DFT results

formula	symmetry	case	theory	result	experiment
CdZnO2	P-4m2	-	PBEsol	lowest zone-center optical phonon frequency (negative if imaginary) 93.59 cm⁻¹	-
trigonal GeMoCSn	P3m1	-	PBEsol	ΔEf 0.77 eV/atom	-
BeCo	Pm-3m	-	PET-OMat-S (machine-learned potential)	average volume per atom 8.7 Å³/atom	volume = 8.85 Å³/atom (diffraction)
orthorhombic W3MoSe8	Imm2	uniaxial [001] strain of +3%	rVV10	maximum distance from W to its first-shell neighbors 2.599 Å; mean transverse strain ε_trans -0.589 %	-
CuAu-I-type Ga2SbAs	-	ε_biax = -1.6% in the (100) plane	PBEsol	lattice constant c 5.807 Å; theoretical density 5.538 g/cm^3; average distance from each atom to its closest neighbor 2.509 Å; min. As–1NN distance 2.475 Å; maximum distance from As to its first-shell neighbors 2.495 Å; out-of-plane strain ε⊥ for the (100) orientation 1.064 %	-
rhombohedral CoNi2Cu2	R-3m	ε_biax = -1.5% in the (0001) plane	PET-OMat-S (machine-learned potential)	average volume per atom 10.9 Å³/atom	-
ZnWO4	F-43m	-	PBE0@PBE	calculated bandgap energy 7.46 eV	-
wurtzite LiBr	-	-	PBEsol	average volume per atom 24.5 Å³/atom	LiBr (Fm-3m): volume = 20.81 Å³/atom (diffraction)